- marcasite-type OsP2, (010) surface plane, 8.8 Å film: hybrid DFT (HSE06) EA 4.99 eV
- rhombohedral In2Ga3As4Sb (space group R3m): DFT (PBEsol) mean atomic volume 26.1 A^3/atom
- orthorhombic MgCoGeO4 (space group Imma), Sn_Ge center, 1 in 4: DFT (r2SCAN) (remark: doubtful: it includes the strain energy of another functional's geometry) substitution energy 0.31 eV
- orthorhombic Sb2Se3 (space group Pnma), 2D sheet, 1 layer: PBE+D3(BJ) EA 4.36 eV; vs observed: Sb2Se3 (Pnma): electron affinity = 4.15 eV
- Mg3SeTe2 (space group I-4m2), Mn substituting for Mg (next to 2 Se and 2 Te), 6.67% Mn: optB88-vdW total spin magnetic moment of the cell 5 μB, maximum atom-resolved spin moment 4.414 μB
- hexagonal TaAl (space group P-6m2), (11-20) surface plane, 7.3 Å film: WC workfunction 4.03 eV
- rhombohedral Al2NP (space group R-3m): DFT (PBE) E_f -0.42 eV per atom
- rhombohedral Ga2Al3P3As2 (space group R3m), (11-20) surface plane, 4.0 Å film: DFT (PBE) ionization potential 5.67 eV
- orthorhombic TiSi (space group Cmmm), (010) surface plane, 4.1 Å film: DFT (LDA) density of electronic states g(E) within roughly 0.2 eV on either side of the Fermi level 0.554 states/eV per atom
- Pb2SeTe (space group R-3m), neutral Te-on-Se antisite, 28-atom cell: HSEsol calculated largest gap near E_F 0.949 eV, calculated occupied-unoccupied gap 0.949 eV; vs observed: undoped PbSe0.5Te0.5 (alloy, Fm-3m): band gap = 0.3 eV (300 K, optical gap)
- HfZrC2 (space group R-3m), neutral Hf vacancy, 32-atom cell, from the pure elements: DFT (PBEsol) defect formation enthalpy ΔH_f 9.98 eV
- InGaAl4Sb6 (space group P3m1), neutral In-on-Sb antisite (site 1 of 6), 36-atom cell, from the pure elements: DFT (PBE) (remark: doubtful) defect formation enthalpy ΔH_f 1.93 eV
- ilmenite-type NaNbO3: DFT (PBEsol) mean atomic volume 12.8 A^3/atom; vs observed: volume = 12.83 Å³/atom (diffraction)
- Zn2SSe (space group P3m1), neutral Zn vacancy (next to 3 S and 1 Se), under +1% of biaxial strain in the (0001) plane, 36-atom cell, from the pure elements: DFT (PBE) (remark: doubtful) defect formation enthalpy ΔH_f 3.53 eV
- RuO2 (space group P42/mnm), neutral O interstitial, 24-atom cell: DFT (r2SCAN) maximum host-atom displacement 0.680 Å
- monoclinic Cs3KPb2O6 (space group Pm): PBE+D3 calculated E_gap 1.65 eV